Computed values

compound  space group  system  theory  remark  calculated minimum direct band gap [eV]  experiment
GeHfN8Si3Sn  Pm, No. 6  at 4.5 GPa  HSE06@PBE  -  3.328  -
β-NOTa  -  -  DFT (LDA)  -  2.060  smallest direct gap = 2.67 eV (powder, optical)
CdZnSe2  R3m  -  LAK  -  1.407  CdZnSe2 (alloy, F-43m): band gap = 2.1 eV (experimental value quoted from Adachi's 2009 compilation)
ordered Rb0.5K0.5CaF3  Fm-3m, No. 225  +3% uniaxial strain along [001], other dimensions held  WC  -  6.366  -
copper indium disulfide  R3m, No. 160  -  DFT (PBE)  doubtful: the gap is so narrow that the bands may be crossed or inverted  0.103  CuInS2 (chalcopyrite, I-42d): band gap = 1.55 eV (single crystal, 4.2 K, photoluminescence)
defect chalcopyrite ZnGa2Se4  I-4  -  optB88-vdW  -  1.270  band gap = 2.2 eV (defect chalcopyrite, 298 K, approximate)
Y2Te2S  R-3m  -  PBE+D3(BJ)  -  0.752  -
YScN2  P4/mmm  -1% uniaxial strain along [110]  vdW-DF2  -  0.238  -